Simulation summary

When rhombohedral Al4C3 (under 5 GPa) is calculated with r2SCAN, the directionally averaged hole effective mass (harmonic mean) is 0.764 mₑ. When ordered In0.5Ga0.5N (R-3m) is calculated with PBE (remark: doubtful), the directionally averaged hole effective mass (harmonic mean) is 0.615 mₑ. We ran PET-OMAD-S (machine-learned potential) on In (R-3m) and found that its volume per atom is 31.9 Å^3/atom. In the lab, In (I4/mmm) shows a volume of 25.49 Å³/atom (diffraction). When InBPSb (R3m) ((0001)-plane biaxial strain: -1.5%) is calculated with vdW-DF-C09, the average electron effective mass is 0.31 mₑ.